{"formula": "Pd3Tl", "sg": "Pmm2", "xc": "r2SCAN meta-GGA", "average volume per atom [Å³/atom]": 17, "observed": "Pd3Tl (I4/mmm): volume = 16.11 Å³/atom (diffraction)"}
{"formula": "NaLi2As", "sg": "Fm-3m", "xc": "DD-r²SCANH with spin-orbit coupling", "calculated energy gap [eV]": 2.2}
{"formula": "TaNbIr(001) slab", "sg": "Cmmm", "xc": "r2SCAN meta-GGA", "r2SCAN E_ads(CH4, molecular) [eV]": -0.26}
{"formula": "CsZnIn2As3", "sg": "P4_2/mmc", "xc": "r²SCAN+rVV10", "average volume per atom [Å³/atom]": 29}
{"formula": "HgCdGeS4", "sg": "Pc", "xc": "HSE06+D3", "average volume per atom [Å³/atom]": 23}
{"formula": "Zn2BeS3", "sg": "Cc", "xc": "r²SCAN+rVV10", "heat of formation [eV atom⁻¹]": -1.0}
{"formula": "BaBeSi2S6", "sg": "I4/mcm", "xc": "r²SCAN+rVV10", "magnetization M [Bohr magnetons per atom]": 0.0}
{"formula": "TlLu7Ge4O20", "sg": "Pc", "xc": "r2SCAN meta-GGA", "G-modulus [GPa]": 52, "Young's modulus E [GPa]": 131}
{"formula": "In2Al4As6H", "sg": "P1", "xc": "r²SCAN+rVV10", "magnetization M [Bohr magnetons per atom]": 0.0}
{"formula": "AcSi2", "sg": "I4_1/amd", "xc": "r²SCAN+rVV10", "heat of formation [eV atom⁻¹]": -0.6}
{"formula": "CaSi2B2O8", "sg": "Pnma", "xc": "r2SCAN meta-GGA", "calculated density [g cm⁻³]": 2.99, "ΔE vs. competing phases [meV atom⁻¹]": -13, "cohesive energy (E_coh) [eV atom⁻¹]": 6.57, "observed": "density = 2.98 g/cm³ (danburite)"}
{"formula": "PbSn(BO3)2", "sg": "R-3", "xc": "r2SCAN meta-GGA", "incompressibility [GPa]": 122}